Calculated properties

| Formula | Space group | System | Functional | Cell volume per atom [Å3/atom] | measured |
|---|---|---|---|---|---|
| perovskite-type CdVO3 | - | - | r²SCAN+U | 10.7 | - |
| Tl4AgInTe4 | #23 | - | GGA-PBEsol | 33.6 | - |
| CuFeF6 | #201 | - | r²SCAN+U | 12.5 | - |
| NaBa2TcO6 | #225 | - | r²SCAN | 14.1 | - |
| ZnCoGeS4 | #121 | - | r²SCAN | 20.5 | - |
| Na2TlAg3S3 | #11 | - | r²SCAN+rVV10 | 21.7 | - |
| CsHgCl3 | #123 | - | r²SCAN+rVV10 | 29.6 | CsHgCl3 (P21/c): volume 31.11 Å³/atom (diffraction) |
| Y3Pt2AuPb3 | #119 | no spin | r²SCAN | 25.5 | - |
| AgCoCl3 | #20 | - | r²SCAN+rVV10 | 24.6 | - |
| Be3Sc2O3(BO3)2 | #146 | - | r²SCAN | 9.2 | - |
| Ca13Ni2Sn2 | Immm | - | r²SCAN | 32.7 | - |
| MnCoSb | Pnma | - | r²SCAN | 16.5 | - |
| Cs2ZnSiO4 | #82 | - | r²SCANh | 17.0 | - |
| MgMnN2 | #122 | - | r²SCAN | 11.5 | - |
| LiNiVF6 | #102 | - | r²SCAN+U | 10.9 | - |
| KBaNbS4 | #82 | - | r²SCANh | 30.8 | - |
| YNiBi2 | #129 | - | r²SCAN | 24.1 | - |
| Ca4LaMg4In | #83 | - | GGA-PBE | 30.7 | - |
| erbium oxyhydroxide | #11 | - | r²SCAN | 10.6 | - |
| Mn4Fe3ZnC2 | #123 | - | r²SCAN | 11.9 | - |
| BaMg2AgIn | #107 | - | r²SCAN | 28.4 | - |
| cesium strontium chloride | #63 | - | r²SCAN+rVV10 | 33.2 | - |
| Lu2HgTiO6 | #146 | - | r²SCAN | 13.3 | - |
| RuAs2Te | #2 | - | r²SCAN | 21.3 | - |
| Pt5C2O2Cl10 | #2 | - | r²SCAN+D4 | 22.5 | - |
| HgGaCl4 | #2 | - | rev-vdW-DF2 | 26.9 | - |
| NaNiO2 | C2/c | - | r²SCAN+U | 9.8 | NaNiO2 (C2/m): volume 9.98 Å³/atom (diffraction) |
| Ge2V3O10 | P42/mnm | - | r²SCAN+U | 9.6 | - |
| Ba4Fe4O11 | #38 | - | r²SCAN | 14.1 | - |
| silicon mononitride | #36 | - | r²SCAN | 12.6 | - |
| TlTeF5 | Pm | - | GGA-PBEsol | 19.9 | TlTeF5 (Pnma): volume 17.93 Å³/atom (diffraction) |
| tin telluride | #62 | - | r²SCAN+rVV10 | 32.2 | SnTe (Fm-3m): volume 31.11 Å³/atom (diffraction) |